Computed values

* ordered Zr0.5Ti0.5Si in Pmc21: TM mean atomic volume 16 Å3/atom
* TeS2 in P-3m1, -3% biaxial strain in the (0001) plane: rev-vdW-DF2 mean atomic volume 24 Å3/atom
* ordered Al0.5Ga0.5N in P3m1, m/n superlattice, m = 1, n = 1: AM05 mean atomic volume 11 Å3/atom
* hcp Pd in P63/mmc: vdW-DF3-opt1 mean atomic volume 15 Å3/atom [expt.: Pd (Fm-3m): volume 14.75 Å³/atom (diffraction)]
* ordered Mg0.75Zn0.25Se in P-43m: PET-OMAD-S (machine-learned potential) mean atomic volume 25 Å3/atom
* Al4AsSb3 in P-4m2: TM mean atomic volume 27 Å3/atom
* InB4NAs4 in R3m, +1.2% biaxial strain parallel to (10-10): DFT (PBEsol) mean atomic volume 14 Å3/atom
* HgCaC4N4S4 in I-4: optB88-vdW mean atomic volume 19 Å3/atom
* NaAlAsH in P63mc, under 12 GPa: PBE0 mean atomic volume 15 Å3/atom
* orthorhombic tungsten diphosphide, +2% biaxial strain parallel to (001): DFT (r2SCAN) mean atomic volume 15 Å3/atom [expt.: unstrained WP2 (Cmc21): volume 14.64 Å³/atom (diffraction)]
* TiOsTl2 in F-43m: DFT (PBEsol) mean atomic volume 19 Å3/atom
* Y6Ge3Se2S in C2/m, +1.5% biaxial strain parallel to (001): r²SCAN+D3(BJ)-ATM mean atomic volume 25 Å3/atom
* Sr4As2ClBr in P2/m: vdW-DF3-opt1 mean atomic volume 31 Å3/atom
* PtAlO2 in R-3m: hybrid DFT (HSE06) mean atomic volume 10 Å3/atom
* HfRu4Zn2Ge in P4/mmm: HSEsol mean atomic volume 14 Å3/atom
* magnesium metagermanate ilmenite: rigid-ion Morse (force field) mean atomic volume 10 Å3/atom [expt.: volume 9.67 Å³/atom (diffraction)]